At the rev-vdW-DF2 level, SnPbSSe (space group Pm) shows a mass per unit volume of 6.728 g cm⁻³, a mean NN distance of 2.749 angstrom, an a-axis lattice constant of 4.367 angstrom, a b-axis lattice constant of 4.212 angstrom, a lattice parameter c of 11.72 angstrom and a cell angle beta (conventional cell) of 90.25 °.
At the rev-vdW-DF2 level, NiSe (nickel selenide) (space group P6₃mc) shows a mass per unit volume of 6.159 g cm⁻³, a mean NN distance of 2.301 angstrom, an a-axis lattice constant of 3.610 angstrom, a lattice parameter c of 6.576 angstrom and a smallest separation between any nickel atom and another atom of 2.301 angstrom. Measurements on NiSe (phase not stated) find a density of 7.2 g/cm³ (300 K).
At the PBE+D3(BJ) level, AlIn₃N₄ (space group Imm2) shows a mass per unit volume of 6.291 g cm⁻³, a mean NN distance of 2.007 angstrom, an a-axis lattice constant of 3.336 angstrom, a b-axis lattice constant of 10.81 angstrom, a lattice parameter c of 6.257 angstrom and an average of the 3 shortest interatomic distances from the In site of 2.139 angstrom.
According to r²SCAN, LaBiAl₂O₆ (space group I-42m) has a mass per unit volume of 7.656 g cm⁻³, a mean NN distance of 2.021 angstrom, an a-axis lattice constant of 5.325 angstrom, a lattice parameter c of 7.617 angstrom and an average of the 4 shortest interatomic distances from the Bi site of 2.463 angstrom.
At the PBE level, K₃P (potassium phosphide) (space group P6₃/mmc) shows a mass per unit volume of 1.702 g cm⁻³, a mean NN distance of 3.322 angstrom, an a-axis lattice constant of 5.738 angstrom, a lattice parameter c of 10.14 angstrom and an average of the 11 shortest interatomic distances from the P site of 3.550 angstrom. In the lab, K3P (P63/mmc) shows a = 5.691, c = 10.05 Å (Na3As type).
At the PBEsol level, RuRhCo₂ (space group P2/m) shows a mass per unit volume of 10.74 g cm⁻³, a mean NN distance of 2.460 angstrom, an a-axis lattice constant of 2.553 angstrom, a b-axis lattice constant of 4.239 angstrom, a lattice parameter c of 4.602 angstrom and a cell angle beta (conventional cell) of 92.25 °.
According to PBE, Sr2MgIrO6 (space group Fm-3m) (-3.6% biaxial strain in the (001) plane) (remark: not the ground state) has a mass per unit volume of 6.741 g cm⁻³, a mean NN distance of 2.076 angstrom, a minimum first-shell coordination distance d_min of Ir of 1.894 angstrom, a first-shell Ir bond distance (max.) of 1.963 angstrom and a strain component in the direction normal to (001) of 2.861 %.
According to PBE, anatase-type zirconia (space group I4₁/amd) has a mass per unit volume of 4.662 g cm⁻³, a mean NN distance of 2.085 angstrom, an a-axis lattice constant of 4.034 angstrom, a lattice parameter c of 10.79 angstrom and a smallest separation between any zirconium atom and another atom of 2.085 angstrom. In experiments on ZrO2 (phase not stated), the density is 6.1 g/cm³ (ceramic, hot isostatically pressed).
At the PBE level, BiSbO₄ (bismuth antimonate) (space group Cmmm) shows a mass per unit volume of 7.406 g cm⁻³, a mean NN distance of 2.073 angstrom, an a-axis lattice constant of 7.195 angstrom, a b-axis lattice constant of 7.434 angstrom, a lattice parameter c of 3.310 angstrom and an average of the 6 shortest interatomic distances from the Sb site of 2.057 angstrom.
According to PBEsol, CoPd3Fe2 (space group Amm2) has a mass per unit volume of 10.37 g cm⁻³, a mean NN distance of 2.573 angstrom, an a-axis lattice constant of 4.335 angstrom, a b-axis lattice constant of 2.661 angstrom, a lattice parameter c of 13.60 angstrom and an average of the 12 shortest interatomic distances from the Fe site of 2.626 angstrom.
According to PBEsol, Ruddlesden-Popper Sr₂MoO₄ has a mass per unit volume of 5.760 g cm⁻³, a mean NN distance of 2.119 angstrom, an a-axis lattice constant of 3.879 angstrom, a lattice parameter c of 12.84 angstrom and an average of the 6 shortest interatomic distances from the Mo site of 1.993 angstrom. In the lab, it shows a = 3.918, c = 12.854 Å (powder X-ray diffraction).
At the LDA level, Cd₅Al₃ (space group F222) shows a mass per unit volume of 7.117 g cm⁻³, a mean NN distance of 2.835 angstrom, an a-axis lattice constant of 6.222 angstrom, a b-axis lattice constant of 8.422 angstrom, a lattice parameter c of 11.45 angstrom and an average of the 12 shortest interatomic distances from the Cd site of 2.989 angstrom.
According to r²SCAN, Y2CuGa8 (space group P4/mmm) has a mass per unit volume of 6.580 g cm⁻³, a mean NN distance of 2.756 angstrom, an a-axis lattice constant of 4.300 angstrom, a lattice parameter c of 10.90 angstrom and an average of the 13 shortest interatomic distances from the Y site of 3.032 angstrom.
According to PBE, Ti₂CdPb (space group Imma) has a mass per unit volume of 8.687 g cm⁻³, a mean NN distance of 2.963 angstrom, an a-axis lattice constant of 8.501 angstrom, a b-axis lattice constant of 8.623 angstrom and a lattice parameter c of 8.666 angstrom.
According to PBEsol, RuO₂ (ruthenium dioxide) (space group I4₁/amd) has a mass per unit volume of 6.221 g cm⁻³, a mean NN distance of 1.961 angstrom, an a-axis lattice constant of 3.808 angstrom, a lattice parameter c of 9.799 angstrom and a smallest separation between any ruthenium atom and another atom of 1.961 angstrom. As measured, RuO2 (tetragonal, P42/mnm) has a density of 6970 kg/m³ (298 K).
At the PBEsol level, SiGe (space group Cm) shows a mass per unit volume of 3.929 g cm⁻³, a mean NN distance of 2.376 angstrom, an a-axis lattice constant of 7.841 angstrom, a b-axis lattice constant of 7.838 angstrom, a lattice parameter c of 6.787 angstrom and a cell angle beta (conventional cell) of 125.3 °.
According to PBEsol, Li₃TaSe₂Te₂ (space group F-43m) has a mass per unit volume of 3.925 g cm⁻³, a mean NN distance of 2.543 angstrom and an a-axis lattice constant of 12.77 angstrom.
According to PBE, HfTiSi₄ (space group Amm2) has a mass per unit volume of 6.081 g cm⁻³, a mean NN distance of 2.538 angstrom, an a-axis lattice constant of 3.618 angstrom, a b-axis lattice constant of 3.613 angstrom, a lattice parameter c of 14.15 angstrom and an average of the 10 shortest interatomic distances from the Hf site of 2.789 angstrom.
According to r²SCAN, NaSrIn3P4 (space group P-43m) (+2% biaxial strain in the (001) plane) has a mass per unit volume of 3.785 g cm⁻³, a mean NN distance of 2.672 angstrom, a minimum first-shell coordination distance d_min of Na of 2.614 angstrom, a first-shell Na bond distance (max.) of 2.614 angstrom and a strain component in the direction normal to (001) of -2.040 %.
At the rev-vdW-DF2 level, SbB₇N₈ (space group Amm2) shows a mass per unit volume of 3.155 g cm⁻³, a mean NN distance of 1.489 angstrom, an a-axis lattice constant of 2.583 angstrom, a b-axis lattice constant of 13.22 angstrom, a lattice parameter c of 9.544 angstrom and an average of the 3 shortest interatomic distances from the Sb site of 2.003 angstrom.
At the PBEsol level, cubic Sr2NiWO6 (space group Fm-3m) shows a mass per unit volume of 7.082 g cm⁻³, a mean NN distance of 2.095 angstrom, an a-axis lattice constant of 7.840 angstrom and an average of the 6 shortest interatomic distances from the Ni site of 2.006 angstrom. Experiment gives Sr2NiWO6 (tetragonal double perovskite, I4/m) a density of 6.97 g/cm³ (powder, nanostructure, 292 K, X-ray density, nanocrystalline, 49 nm crystallites, XRD Rietveld refinement).
According to PBEsol, RuSe₂ (ruthenium diselenide) (space group Pnnm) (remark: doubtful) has a mass per unit volume of 7.977 g cm⁻³. Measurements on RuSe2 (pyrite, Pa-3) find a density of 8.25 g/cm³.
According to PBE, SnBi (space group R-3m) has a mass per unit volume of 8.994 g cm⁻³, a mean NN distance of 3.476 angstrom, an a-axis lattice constant of 3.519 angstrom, a lattice parameter c of 16.93 angstrom and a smallest separation between any bismuth atom and another atom of 3.476 angstrom.
According to PBE+D3(BJ), GeSnAs₂ (space group R3m) has a mass per unit volume of 4.877 g cm⁻³, a mean NN distance of 2.597 angstrom, an a-axis lattice constant of 3.964 angstrom, a lattice parameter c of 25.61 angstrom and an average of the 3 shortest interatomic distances from the Ge site of 2.572 angstrom.